DFT (PBEsol) run on rock-salt HfC (space group Fm-3m), +4.5% shear strain between [001] and [110] finished: D(E) averaged from about 0.2 eV below to about 0.2 eV above E_F = 0.146 states/eV per atom, isotropically averaged Drude plasma energy = 3.613 eV, ⟨ρλ⟩ (orientational average) = 26.47 10⁻¹⁶ Ω m², strain-induced change in total energy = 13.41 meV atom⁻¹, tangential stress = 7.808 GPa
DFT (PBE) run on B2 CaCd finished: bulk modulus B = 32 GPa
DFT (r2SCAN) run on tetragonal ordered Mg0.5Zn0.5O (space group I4_1/amd) finished: cell parameter a = 4.227 Å, lattice parameter c = 8.516 Å, density ρ = 5.312 g/cm3, avg. NN distance r_NN = 2.096 Å
GLLB-SC run on 2H-Si0.5Ge0.5, -2.4% biaxial strain in the (0001) plane finished: m_e* = 0.27 m_e
PET-OMAD-S (machine-learned potential) run on zincblende BP, +0.5% uniaxial strain along [111] finished: average volume per atom = 11.6 Å³/atom [measured: unstrained BP (F-43m): volume 11.77 Å³/atom (diffraction)]
DFT (PBE) run on tetragonal Ga-Cu compound GaCu2 (space group I4/mmm) finished: D(E) averaged from about 0.2 eV below to about 0.2 eV above E_F = 0.268 states/eV per atom, mean carrier speed at the Fermi energy = 10.53 10⁵ m/s
PET-OMAD-S (machine-learned potential) run on PbGeSeTe (space group R3m) (remark: without LO-TO splitting) finished: highest-frequency Γ mode without LO–TO splitting = 153 cm-1
DFT (LDA) run on altaite (PbTe) finished: v_L (polycrystal) = 3.209 km/s, polycrystalline transverse sound velocity = 1.849 km/s, Debye temperature Θ_D from the average sound velocity = 191.5 K [measured: longitudinal speed of sound 2.91 km/s (300 K, ultrasonic pulse-echo), transverse speed of sound 1610 m/s, or 1.61 km/s (rock-salt, ultrasonic), Debye temperature 176.7 K (rock salt, 0 K, from elastic constants, ultrasonic wave velocity)]